DFT results

Q: What does DFT (PBEsol) give for CeOs2Si2 [I4/mmm]?
A: The volume is 17 Å³ per atom.

Task: estimate the DFT (PBEsol) result for a Mn-for-Ir substitution in Ir4Cu3O12 [Im-3] (1-in-8 replacement).
Answer: D(E) averaged from about 0.4 eV below to about 0.4 eV above EF 0.677 states/eV per atom, spin polarisation of the electronic states near the Fermi level 8.67 % and maximum atom-resolved spin moment 2.421 μ_B

Task: estimate the r2SCAN meta-GGA result for ordered AlP0.8Sb0.2 (100) [I-4] (d_slab = 17.7 Å).
Answer: valence band maximum below the vacuum level 5.2 eV

Task: estimate the DFT (PBEsol) result for CuAgCr2Sn2Se8 [Imm2] (remark: doubtful: it includes the strain energy of another functional's geometry).
Answer: formation energy -0.4 eV/atom

Q: What does r²SCAN+D3(BJ) give for yttrium iodide [R-3]?
A: The volume is 43 Å³ per atom.
As measured, it has a volume of 42.23 Å³/atom (293 K, diffraction).

Task: estimate the r2SCAN meta-GGA result for Co substituting for Ga in wurtzite GaN [P63mc] (1 in 18) (remark: doubtful: the run may have ended in a false, metastable or unconverged electronic or spin state).
Answer: substitutional energy 2.9 eV

Q: What does vdW-DF-cx give for an Au-for-Si substitution in Nb3Si2 [P4/mbm] (1-in-12 replacement)?
A: The D(E) averaged from about 0.4 eV below to about 0.4 eV above EF is 0.536 states/eV per atom.

Q: What does HSE06 hybrid DFT give for a W-for-Mo substitution (next to 4 Nb and 4 Ta) in ordered Ta0.25Nb0.75Mo [Pmmm] (1-in-16 replacement)?
A: The D(E) averaged from about 0.4 eV below to about 0.4 eV above EF is 0.604 states/eV per atom.

Task: estimate the DFT (PBEsol) result for Ca5AuZn4 (110) [P4/mmm] (d_slab = 5.1 Å).
Answer: work function Φ 2.8 eV

Q: What does SevenNet-l3i5 (machine-learned potential) give for PdNiCu2 [R-3m]?
A: The formation energy is 0.0 eV/atom.

Q: What does HSE06 hybrid DFT give for ordered YCuGe0.5Sn0.5 (11-20) [P3m1] (d_slab = 6.5 Å) (remark: doubtful: it includes the strain energy of another functional's geometry)?
A: The surface formation energy is 1.4 J m-2.

Task: estimate the r²SCAN+rVV10 result for a Nb-for-Pt substitution (site 1 of 2) in TiSnPt2S8 [P2/m] (1-in-4 replacement).
Answer: substitutional energy -1.4 eV

Task: estimate the MS2 result for Si substituting for Sn in A15 Nb3Sn [Pm-3n] (1 in 8).
Answer: D(E) averaged from about 0.4 eV below to about 0.4 eV above EF 1.083 states/eV per atom

Q: What does r2SCAN meta-GGA give for Y2SSeH2 (11-20) [P-3m1] (d_slab = 7.5 Å)?
A: The electron affinity (EA) is 3.0 eV.

Task: estimate the AM05 result for Sc4PtIn3 (110) [P4/mmm] (d_slab = 9.1 Å) (remark: doubtful: it includes the strain energy of another functional's geometry).
Answer: surface formation energy 1.2 J m-2

Task: estimate the DFT (PBEsol) result for Ba3SrPt2O9 [P-3m1].
Answer: D(E) averaged from about 0.4 eV below to about 0.4 eV above EF 0.620 states/eV per atom